First-principles data

## Zr2NbAg (P4/mmm), (110) surface, 9.6 Å film
HSE06 results
work function φ: 4.04 eV

## Sc2NbSi2 (P4/mbm), (100) face, film thickness 13.7 Å
PBEsol results
work function φ: 3.64 eV

## 1T'-WTe2 (P21/m), free-standing 2D crystal, 2-layer slab
optPBE-vdW results
work function φ: 4.68 eV
expt.: WTe2 (Pmn21): work function 4.9 eV ((001) face, laser ARPES)

## BaCuSn (C2/m), (010) face, film thickness 8.7 Å
r2SCAN results
work function φ: 3.26 eV

## L21 ScAu2Al, (110) face, film thickness 11.5 Å
r2SCAN results
work function φ: 4.03 eV

## Sc4RhPt2Zn (R-3m), (10-10) face, film thickness 4.0 Å
HSE12s results
work function φ: 3.05 eV

## ScZrZn2 (P4/mmm), (110) face, film thickness 4.6 Å
PBEsol results
work function φ: 3.65 eV

## AuCuSn2 (R-3), (11-20) face, film thickness 11.0 Å
r2SCAN results
work function φ: 4.46 eV

## BaRh2In (R-3m), (10-10) face, film thickness 4.0 Å
HSE06 results
remark: doubtful
work function φ: 3.05 eV

## Sc2Pd2Sn (P4/mbm), (100) face, film thickness 11.2 Å
rev-vdW-DF2 results
work function φ: 3.66 eV

## Ag2Cu3Al (P2/m), (110) surface, 9.4 Å film
PBEsol results
work function φ: 4.61 eV

## Nb2Se, Sb substituting for Nb (Sb_Nb) (13-fold site) in a sheet, 1 in every 16 substituted
HSE06 results
remark: doubtful
work function φ: 4.01 eV

## Rh4Co5 (I4/mmm), (100) face, film thickness 7.7 Å
PBEsol results
work function φ: 4.67 eV

## Au8Cu (I4/mmm), (001) surface, 3.9 Å film
HSE06 results
work function φ: 5.04 eV

## Pd5Zn4Al (P4/mmm), (110) face, film thickness 8.6 Å
HISS results
work function φ: 4.73 eV

## MoPtPd (Imm2), (110) surface, 11.2 Å film
r²SCAN+SOC results
work function φ: 5.14 eV

## Ag9Cu (Pmmm), (110) face, film thickness 4.6 Å
LDA results
work function φ: 5.03 eV

## HfZr2CN2 (I4/mmm), (100) face, film thickness 9.7 Å
PBEsol results
work function φ: 3.03 eV

## HfAg4Zn5 (P4/mmm), (110) face, film thickness 4.3 Å
PBEsol results
work function φ: 4.31 eV

## Zr3CoGe2 (Pnma), (100) face, film thickness 5.3 Å
HSEsol results
work function φ: 4.12 eV

## Sn3Se4 (C2/m), (001) face, film thickness 18.6 Å
r²SCAN+rVV10 results
work function φ: 5.08 eV

## TiV2Mo (F-43m), (110) face, film thickness 8.6 Å
HSE06 results
work function φ: 4.71 eV

## Zr8N3O2 (C2/m), (110) face, film thickness 16.5 Å
r²SCAN+D3(BJ)-ATM results
work function φ: 3.02 eV

## Ti4CuGa5 (P4/m), (110) surface, 13.1 Å film
PBEsol results
work function φ: 3.73 eV

## Ag4Al3 (Immm), (100) face, film thickness 4.6 Å
HSE03 results
work function φ: 4.33 eV

## NbRuCo, thin (11-20)-oriented layer, roughly 8 Å in thickness, outermost Co sites occupied by Al
r2SCAN results
work function φ: 4.29 eV

## Bi2Sb2Te3 (R-3m), (11-20) face, film thickness 6.6 Å
LDA results
work function φ: 4.68 eV

## SrInAlGe2 (P3m1), (11-20) face, film thickness 6.5 Å
PBEsol+D3 results
work function φ: 3.94 eV

## Ru2CuAl3 (P4/mmm), (101) face, film thickness 11.4 Å
HSE06 results
work function φ: 3.86 eV

## HfCu4Zn4 (I4/mmm), (100) face, film thickness 8.4 Å
HSE06 results
work function φ: 4.43 eV

## Ta2W9Mo, thin (10-10)-oriented layer, ~8 Å thick ({211} of the parent cubic lattice)
HSE06 results
work function φ: 4.26 eV

## Cs2TcBr4I2 (I4/mmm), (100) face, film thickness 15.5 Å
PBEsol results
work function φ: 5.35 eV